Simulation summary

Within PBE, tetragonal KAl2TaO6 (P4mm, no. 99) is found to have an average volume per atom of 11.8 Å³/atom. CdAl2SiO6 (P-3m1) was studied in HSE06@PBE, where its computed bandgap equals 2.12 eV. Within LDA, orthorhombic V2O5 (Pmmn, no. 59) (+1% uniaxial deformation along [100]) is found to have a longest center-to-vertex distance in the O coordination polyhedron of 2.008 angstrom and a mean transverse normal strain of -0.357 %. BaTiO3 (Amm2) was studied in GW (G₀W₀@PBE), where its computed Eg^dir equals 3.927 eV. When BaTiO3 (tetragonal, P4mm) is measured, the smallest direct gap is 3.05 eV (single crystal, 298 K, from k^2 extrapolation, optical absorption edge). orthorhombic Mg2Zn2STe3 (Pmm2, no. 25) (using the Mg2Cd2STe3 cell parameters) was studied in WC, where its computed Eg^dir equals 1.083 eV. trigonal In3GaSe4 (P3m1, no. 156) was studied in PET-OMAD-S+D3(BJ) (machine-learned potential), where its bulk modulus B equals 36 GPa. 3R-InCuO2 was studied in PBE, where its theoretical density equals 6.117 g/cm³, its average nearest-neighbor distance equals 1.942 angstrom, its unit-cell parameter a equals 3.360 angstrom, its unit-cell edge length c equals 17.52 angstrom and its In-site bond length averaged over the 6 nearest neighbours equals 2.215 angstrom. Experiment gives it a = 3.29, c = 17.39 Å (3-layer polytype, powder). Within PBEsol, Ga3NPAs (P3m1) is found to have a formation enthalpy of -0.18 eV/atom. Within PBE+D3(BJ), Zn6SeSTe4 (C222) is found to have a formation enthalpy of -0.38 eV/atom. Within GFN1-xTB (tight binding), orthorhombic WMo2ReS8 (Pmm2, no. 25) (+2% uniaxial deformation along [100]) (remark: doubtful: it relaxed to a cell whose proportions differ from the given one's by over 8%) is found to have an average volume per atom of 17.6 Å³/atom. hexagonal Hf3Al3C5 (P63/mmc, no. 194) ((0001)-plane biaxial strain: -1%) was studied in PBEsol, where its N(E) within ~0.4 eV of EF equals 0.081 states/eV per atom, its energy relative to the unstrained structure equals 3.869 meV/atom and its mean in-plane normal stress in the tension-positive convention equals -5.402 GPa. cubic Ni3Ga (Fm-3m, no. 225) was studied in LDA, where its computed bandgap equals 0.00 eV. When Ni3Ga (Cu3Au type, Pm-3m) is measured, the band gap is 0 eV (a metal, no gap). Within PBEsol, NaBaTiBiO6 (F-43m) is found to have a theoretical density of 6.434 g/cm³, an average nearest-neighbor distance of 2.147 angstrom, a unit-cell parameter a of 8.092 angstrom and a Ti-site bond length averaged over the 6 nearest neighbours of 1.950 angstrom. monoclinic B6N5P (Cm, no. 8) ((010)-plane biaxial strain: +1%) was studied in MACE-MPA-0 (machine-learned potential), where its energy relative to the unstrained structure equals 2.883 meV/atom and its mean in-plane normal stress in the tension-positive convention equals 6.578 GPa. Within rSCAN, trigonal TiO2 (P3121, no. 152) (-1% uniaxial deformation along [0001]) is found to have a computed bandgap of 3.78 eV. Experimentally, unstrained TiO2 (phase not stated) has a band gap of 3.2 eV. monoclinic W4S5Se3 (Pm, no. 6) (46% unlike-species pairs, Pm ordering) was studied in PBE+D3(BJ), where its formation enthalpy equals -0.81 eV/atom. Within PET-OMat-S (machine-learned potential), hexagonal Ru2Si (P63/mmc, no. 194) is found to have an average volume per atom of 13.4 Å³/atom. Within PET-MAD-S 1.6+D3(BJ) (machine-learned potential), 2H-WSe2 ((0001)-plane biaxial strain: +2%) is found to have a lowest optical-branch frequency at the BZ center (negative for an imaginary mode) of 13.03 1/cm. Within PET-MAD-S 1.6 (machine-learned potential), chalcopyrite AgAlSe2 ((110)-plane biaxial strain: +1.5%) (remark: without LO-TO splitting) is found to have a maximum zone-center phonon frequency (no LO-TO splitting) of 347 1/cm. Within LDA, a two-dimensional structure of HfTiSSe3 (remark: doubtful) is found to have a N(E) within ~0.2 eV of EF of 0.139 states/eV per atom. Within r²SCAN, orthorhombic VTaO4 (Cmc21, no. 36) is found to have a magnetic moment of 0.33 μ_B/atom. A two-dimensional structure of MoSe2 (ΔL/L0 = +2.4% along the in-plane direction orthogonal to a shortest lattice vector, other dimensions clamped) was studied in HSE06@PBE, where its computed Eg^dir equals 1.771 eV. Within r²SCAN, spinel Sc2MnS4 is found to have a largest local magnetic moment (spin contribution) of 4.363 Bohr magnetons. Experimentally, it has an ordered moment of 5.27 μB (cubic spinel, single crystal, for Mn, 1.38 K, single-crystal neutron diffraction refinement). Within HSE06@PBE, tetragonal BaCdPF (P4/nmm, no. 129) ((001)-plane biaxial strain: +1.5%) is found to have a computed Eg^dir of 1.743 eV.